First-principles data

[optB88-vdW] hexagonal close-packed lutetium, +2% biaxial strain in the (0001) plane: density of states N(E) averaged over approximately EF ± 0.2 eV = 1.608 states/eV per atom, Fermi velocity averaged over the Fermi surface = 3.299 10⁵ m/s, energy difference ΔE with respect to the unstrained lattice = 7.845 meV/atom, half-trace of the in-plane stress tensor (compression negative) = 2.189 GPa
[SevenNet-0 (machine-learned potential)] Ga2Ni2Sn (P4/mbm, No. 127): ΔHf = -0.23 eV atom⁻¹
[revPBE] rock-salt YTe (Fm-3m): cell volume per atom = 29.8 Å3/atom; vs experiment: volume = 28.30 Å³/atom (diffraction)
[PBEsol] CsCl-type LiAg (Pm-3m) (remark: doubtful): Fermi velocity averaged over the Fermi surface = 9.902 10⁵ m/s
[GW (G0W0 from PBE)] ordered WS0.5Se1.5 (P3m1, No. 156), -1% uniaxial strain along [1-100]: calculated electronic band gap = 1.25 eV
[rSCAN] Ta4Nb2N3 (Cm, No. 8): density of states N(E) averaged over approximately EF ± 0.2 eV = 0.345 states/eV per atom
[PBE] MnVO4 (Cmmm, No. 65): net spin moment = 0.52 Bohr magnetons per atom
[PET-OMat-S+D3(BJ) (machine-learned potential)] PbBi6Se10 (R-3m, No. 166): C44 = 23.51 GPa
[r²SCAN] zirconium orthosilicate (I-4m2, No. 119): cell volume per atom = 11.4 Å3/atom; vs experiment: ZrSiO4 (I41/amd): volume = 10.94 Å³/atom (diffraction)
[rSCAN] spinel Ge2SiN4: ΔHf = -0.34 eV atom⁻¹
[WC] PrSbTe (P4/nmm, No. 129): DOS spin polarization near EF = 95.14 %, largest atomic spin magnetic moment = 2.006 μB
[Tersoff (force field)] ordered Si0.5Ge0.5 (Pmm2, No. 25): cell volume per atom = 21.3 Å3/atom
[r²SCAN] AlB2N3 (P63mc, No. 186): calculated minimum direct band gap = 5.614 eV
[r²SCAN] Cu2SbBr (R-3m, No. 166): density = 7.009 g cm⁻³, average nearest-neighbor distance ⟨dNN⟩ = 2.690 Å, cell parameter a = 3.602 Å, c = 20.80 Å, average Cu-site bond length (6 nearest neighbors) = 2.707 Å
[PBEsol] Li4TeSeO8 (Amm2, No. 38): cell volume per atom = 11.4 Å3/atom
[PBE0] TiO2(B) (C2/m), +2.4% biaxial strain in the (001) plane: calculated electronic band gap = 5.04 eV; vs experiment: TiO2 (TiO2 (B), C2/m): band gap = 3.0 eV (n-type)